Simulation summary

According to SevenNet-l3i5 (machine-learned potential), Ti2WNi (P4/mmm) has a GH of 43.97 GPa, a Hill Young's modulus EH of 121.4 GPa, an elastic modulus C11 of 215.3 GPa, an elastic modulus C12 of 144.9 GPa, an elastic modulus C13 of 148.6 GPa and an elastic modulus C33 of 209.1 GPa. At the LDA level, GaAl2BP4 (P3m1) shows a calculated VBM–CBM gap of 0.8 eV. At the RPA@r2SCAN level, KCP (Cc) shows a ΔEf of 0.3 eV per atom. According to r2SCAN+D4, Bi2SSe2 (R-3m) has a calculated VBM–CBM gap of 0.7 eV. According to HSE06, Zn4Sn3GeN8 (P1) has a calculated VBM–CBM gap of 1.8 eV. At the SevenNet-0 (machine-learned potential) level, Hg3Zn2Se5 (R3m) shows an atomic volume of 28 Å³ per atom. At the r2SCAN level, HgZn5S6 (P3m1) shows an average electron effective mass of 0.20 m_0. According to r2SCAN+SOC, Sc2Ti2SiGe (Imma) has a density of electronic states g(E) within roughly 0.4 eV on either side of the Fermi level of 0.789 states/eV per atom and an energy of mixing ΔE_mix (reference states: ScTiSi and ScTiGe, both in space group P4/nmm) of 0.235 meV per atom. At the HISS level, Sr2TiPbO6 (C2/m) (remark: doubtful) shows a hole effective mass mh* harmonically averaged over directions of 0.657 m_0. According to HSE06, Mg3BN3 (P4/mmm) has an average electron effective mass of 0.32 m_0. At the HSE06 level, Ca3HgZn2Te6 (P3m1) shows an atomic volume of 37 Å³ per atom. According to rVV10, chloromagnesite (MgCl2) (+3.6% shear strain between [1-100] and [11-20]) (remark: without LO-TO splitting) has an ω_max(Γ) of 336 1/cm. At the HSE06+BSE level, ScNbO4 (C2/c) shows a lowest direct exciton binding energy of 0.615 eV and a n_BSE(589 nm) of 2.379. At the PET-OMat-S (machine-learned potential) level, Rb2LaBiS4 (P2/m) (at 4 GPa) (remark: without LO-TO splitting) shows an ω_max(Γ) of 268 1/cm. According to PBEsol, Nb2WRuC4 (P3m1) has a bulk modulus K of 329 GPa. When Ga0.5In0.5Sb (alloy, F-43m) is measured, the band gap is 0.43 eV. According to HSE06, InGaSb2 (Pmm2) has a calculated VBM–CBM gap of 0.0 eV. As measured, unstrained InSe (gamma (layered), R3m) has a highest zone-centre phonon of 227 cm⁻¹ (Raman). At the rev-vdW-DF2 level, gamma-InSe (R3m) (-1% biaxial strain in the (0001) plane) (remark: without LO-TO splitting) shows an ω_max(Γ) of 221 1/cm. At the PBEsol+DMFT level, W2RuPt (P4/mmm) shows a calculated VBM–CBM gap of 0.0 eV. According to vdW-DF3-opt1, Cu3InSb (P-6m2) has a density of electronic states g(E) within roughly 0.2 eV on either side of the Fermi level of 0.404 states/eV per atom. At the rVV10 level, Al4TeSeS2 (R3m) (at 1 GPa) (remark: without LO-TO splitting) shows an ω_max(Γ) of 453 1/cm. According to PBEsol, orthorhombic NiGe (Pnma) (+3% uniaxial strain along [010]) has a density of electronic states g(E) within roughly 0.2 eV on either side of the Fermi level of 0.302 states/eV per atom and a uniaxial stress (+ tensile, − compressive) of 3.210 GPa. At the PET-OMat-S (machine-learned potential) level, Ag2CuGeS4 (I-4) shows a ΔEf of -0.2 eV per atom. According to MACE-MPA-0 (machine-learned potential), K2H6GeO6 (R-3) has a GH of 10.20 GPa, a Hill Young's modulus EH of 27.87 GPa, an elastic modulus C11 of 50.45 GPa, an elastic modulus C12 of 18.80 GPa, an elastic modulus C13 of 33.36 GPa and an elastic modulus C33 of 41.71 GPa. According to mBEEF, CsVOBr4 (C2) has an atomic volume of 34 Å³ per atom.